First-principles data

r2SCAN+U gives Rb2NiF5 (P4/mmm) a computed band gap of 1.90 eV.

r2SCAN predicts that Mn3Cu3GeAs2 (No. 129) has a computed band gap of 0.00 eV.

HSE06 predicts that Ti2AlN (No. 194) has a computed band gap of 0.00 eV. Experiment gives Ti2AlN (P63/mmc) a band gap of 0 eV (MAX phase, a metal, no gap).

HSE06 predicts that K2LaIO6 (P-31c) has a computed band gap of 3.97 eV.

HSE06 gives Rh2TeBr5 (No. 12) a computed band gap of 1.70 eV.

r2SCAN+U gives CaSnO3 (R-3) a computed band gap of 3.79 eV. When it is measured, the band gap is 4.4 eV (powder, optical absorption).

GW (G₀W₀@r2SCAN) predicts that cristobalite-like germanium diselenide (No. 122) has a computed band gap of 2.77 eV. Measurements on GeSe2 (amorphous) find an optical gap of 2.18 eV (298 K, Tauc gap).

r2SCAN+rVV10 gives AgBi2O2I3 (No. 11) a computed band gap of 0.00 eV.

DD-r2SCANH with spin-orbit coupling gives Ca2CdN2 (I4/mmm) a computed band gap of 1.10 eV.

HSE06 gives BaSnSe2S (No. 62) a computed band gap of 1.11 eV.

HSEsol gives CaMgTe2 (No. 122) a computed band gap of 3.50 eV.

r2SCAN gives Mn4Pt3ThO12 (No. 204) a computed band gap of 0.00 eV.

HSE06 gives Ge2Te3 (Fdd2) a computed band gap of 1.71 eV.

r2SCAN gives FeSbAs (No. 31) (spin-restricted) a computed band gap of 0.22 eV.

PBE predicts that Y3Co4B4N3 (No. 139) has a computed band gap of 0.00 eV.

r2SCAN predicts that hexagonal plutonium trihydride (No. 194) has a computed band gap of 0.19 eV.